First-principles data

| compound | space group | case | functional | remark | E_form [eV per atom] | expt. |
|---|---|---|---|---|---|---|
| Au2ZnSiO4 | #164 | - | LDA | doubtful: it includes the strain energy of another functional's geometry | -1.2 | - |
| ordered Sc0.5Al0.5BN2 | #156 | - | PET-MAD-S 1.6 (machine-learned potential) | - | -0.9 | - |
| MoGe2 | Pnma | - | PBE | - | -0.2 | - |
| beryllium aluminum oxide (BeAl2O4) | #11 | - | r2SCAN | - | -3.2 | BeAl2O4 (Pnma): formation enthalpy -2301 kJ/mol (298 K, Kubaschewski's thermochemical tables) |
| BaPbF2ClI | Pm | - | PBEsol | - | -2.4 | - |
| ordered Sn0.5Ge0.5S0.125Se0.625Te0.25 | #6 | - | rev-vdW-DF2 | - | -0.3 | - |
| tetragonal BaPbO3 | - | - | PBE | - | -1.6 | - |
| ordered Al0.5In0.5P0.5As0.25Sb0.25 | #6 | - | PBEsol | - | -0.2 | - |
| ScBi3O4S2 | #38 | - | MACE-MPA-0 (machine-learned potential) | - | -1.5 | - |
| Mo2N | R-3m | - | PBE | - | -0.3 | Mo2N (I41/amd): formation enthalpy -81.89 kJ/mol (powder, 298 K, combustion calorimetry) |
| lanthanum nickel aluminum antimonide (LaNiAlSb) | #31 | - | LDA | doubtful: it includes the strain energy of another functional's geometry | -0.5 | - |
| nickel gallium arsenide (Ni2GaAs) | #26 | - | PBE | - | -0.3 | - |
| HfSnS2Se2 | #6 | isolated sheet, 1 ML | PBE+D3(BJ) | - | -0.8 | - |
| rock-salt BaS | #225 | - | PBE | doubtful: it includes the strain energy of another functional's geometry | -2.1 | formation enthalpy -443.5 kJ/mol, or -2.298 eV/atom (NaCl type, 298 K) |
| tantalum titanium carbide (Ta2TiC3) | #71 | - | rSCAN | doubtful: it includes the strain energy of another functional's geometry | -0.9 | - |
| ordered Al0.375In0.375Ga0.25P0.25As0.75 | #6 | - | PBE | - | -0.4 | - |
| Li-Cd-Sn compound LiCdSn | #194 | - | PBE | doubtful: it includes the strain energy of another functional's geometry | -0.2 | - |
| ordered Hf0.5Zr0.5Cl4 | #3 | - | LDA | doubtful: it includes the strain energy of another functional's geometry | -2.0 | - |
| ordered InP0.5Sb0.5 | #31 | - | PET-OMat-S+D3(BJ) (machine-learned potential) | - | -0.1 | - |
| fluorite-type PtGa2 | Fm-3m | - | PET-MAD-S 1.6 (machine-learned potential) | - | -0.6 | - |
| ordered Ba3Si0.5Ge0.5I2 | #43 | - | PW91 | doubtful: it includes the strain energy of another functional's geometry | -1.4 | - |
| ordered Sn0.125Si0.875C | #8 | - | r2SCAN | - | -0.2 | - |
| A15 Nb3Ga | Pm-3n | - | MACE-MPA-0 (machine-learned potential) | - | -0.2 | - |
| Bi3AsSe6 | #8 | isolated sheet, 1 ML | PBE+D3(BJ) | - | -0.2 | - |